First-principles data

When Cu3AuGa (Pnma, no. 62) is calculated with r2SCAN, the mass density is 11.38 g/cm^3, the energy above the lowest-energy combination of other phases is 26 meV/atom, the cohesive energy (E_coh) is 3.67 eV/atom and the DOS at the Fermi level is 0.25 per eV per atom.

When CsSc(SeO3)2 (P63, no. 173) is calculated with G0W0 with the Bethe-Salpeter equation (from r2SCAN), the calculated optical energy gap from BSE on top of G0W0 is 6.06 eV, the G0W0-BSE energy of the first direct exciton is 6.11 eV and the calculated exciton binding energy included in the optical gap is 1.09 eV. Measurements on CsSc(SeO3)2 (Pnma) find an optical gap of 5.2 eV (298 K, UV-vis diffuse reflectance).

We ran the study of doping limits (r2SCAN+rVV10, against HSE06's band edges) on tetradymite-type Sb2Te2Se and found that its n-type doping limit (E_CBM − E_F) is 0.03 eV, its VBM-referenced Fermi energy at the hole-doping limit is -0.55 eV and its min(n-type doping limit below CBM, p-type doping limit above VBM) is -0.55 eV.

We ran r2SCAN+rVV10 on Na2NbI6 (R-3, no. 148) and found that its energy barrier for interlayer sliding is 1.89 meV Å⁻².

We ran r2SCAN on Zr5BSb3 (P63/mcm, no. 193) and found that its net magnetization is 0.00 Bohr magnetons per atom.

When 1T-NbTe2 is calculated with r2SCAN+rVV10 (remark: the magnetic order is undecided), the net magnetization is 0.00 Bohr magnetons per atom.

We ran vdW-DF-cx on Sc2GeTe4 (C2/m) and found that its atomic volume is 28.9 Å^3/atom.

We ran r2SCANh on Cu2SiTe3 (Cc, no. 9) and found that its calculated smallest direct band-gap energy E_g,dir is 1.02 eV, its calculated band gap with SOC is 0.77 eV, its mass density is 5.74 g/cm^3 and its energy above the lowest-energy combination of other phases is 7 meV/atom. Experiment gives Cu2SiTe3 (phase not stated) a density of 5.69 g/cm³ (X-ray density from lattice parameters).

We ran G0W0@r2SCAN on Bi2GeO5 (Cmc21, no. 36) and found that its calculated E_g^QP (G₀W₀) is 4.10 eV. When Bi2GeO5 (orthorhombic, Cmc21) is measured, the optical gap is 3.35 eV (powder, nanostructure, from absorption edge near 370 nm, nanosheet microflowers, UV-vis diffuse reflectance).

When the (110) surface of PdAu3 (I4/mmm) is calculated with RPBE, the γ_surf is 0.81 J m-2.

When La4PtCu3 (Pmm2, no. 25) is calculated with r2SCAN, the mass density is 7.74 g/cm^3, the energy above the lowest-energy combination of other phases is 30 meV/atom, the cohesive energy (E_coh) is 4.57 eV/atom and the DOS at the Fermi level is 0.85 per eV per atom.

We ran r2SCAN on chalcopyrite ZnGeSb2 (I-42d, no. 122) and found that its atomic volume is 28.5 Å^3/atom.

We ran r2SCAN+rVV10 on AgMg2InS4 (Cmmm, no. 65) and found that its atomic volume is 18.7 Å^3/atom.

We ran r2SCAN+D4 on AsTeSe2 (P1, no. 1) and found that its calculated band-gap energy is 0.93 eV.

When Hg2CdSe3 (Cc) is calculated with r2SCAN+rVV10, the net magnetization is 0.00 Bohr magnetons per atom.

We ran G0W0@r2SCAN on In10SnS14 (Pm) and found that its calculated difference between the direct and fundamental G0W0 band gaps without excitonic effects is 0.22 eV.

We ran r2SCAN+rVV10 on CuAu-ordered Ga2SbAs (P-4m2) and found that its modulus of elasticity in shear is 40 GPa and its Young's modulus is 99 GPa.

When CuIn5S8 (F-43m, no. 216) is calculated with r2SCAN, the atomic volume is 22.1 Å^3/atom.

We ran r2SCAN on the (100) surface plane of SrAg4In8 (I4/mmm, no. 139) and found that its γ_surf is 0.50 J m-2.

We ran HSE06 on Mg3NF3 (Pm-3m) and found that its calculated band-gap energy is 5.36 eV.

We ran a search for surface states (r2SCAN) on Sr2CaWO6 (Pmmn) (remark: the crystal distorts in a learned potential) and found that its calculated in-gap extent of unoccupied surface states below the bulk CBM is 0.05 eV, its calculated intrusion of filled surface bands into the bulk gap is 0.61 eV and its calculated part of the energy gap E_g taken up by surface states is 0.66 eV.

We ran r2SCAN on Y36W5TeO72 (P-1, no. 2) and found that its atomic volume is 13.5 Å^3/atom.

We ran HSE06 on InGaAl2O6 (C2/c, no. 15) and found that its calculated smallest direct band-gap energy E_g,dir is 3.54 eV.

When Hf2Nb2C3 (C2/m, no. 12) is calculated with r2SCAN, the formation energy from the elements is -0.86 eV/atom.

We ran r2SCAN on Hf3Nb2B6 (Cmmm, no. 65) and found that its atomic volume is 11.5 Å^3/atom.

When YInS2 (R-3m) is calculated with r2SCAN+rVV10, the atomic volume is 25.3 Å^3/atom.

When the (10-14) surface plane of MgZr(BO3)2 (R-3, no. 148) is calculated with r2SCAN, the γ_surf is 1.04 J m-2.

We ran r2SCAN+rVV10 on Er2TeS2 (Pnma, no. 62) (remark: 4f moments left out) and found that its net magnetization is 0.00 Bohr magnetons per atom.

We ran r2SCAN on the (10-10) surface plane of Hf3V2Ge3 (P63/mcm, no. 193) (remark: on (10−10), with the saddle 0.24 eV below the gas) and found that its r2SCAN activation energy for NH3 dissociation from the gas phase is 0.00 eV.

We ran PBEsol on D019 WIr3 and found that its mass density is 22.09 g/cm^3 and its DOS at the Fermi level is 0.50 per eV per atom.

When Ba4CaPdSi8B4O28 (Fmm2, no. 42) is calculated with PBE0, the formation energy from the elements is -2.88 eV/atom.

We ran r2SCAN on the (113) surface of V2FeSi (Ama2) and found that its γ_surf is 2.54 J m-2.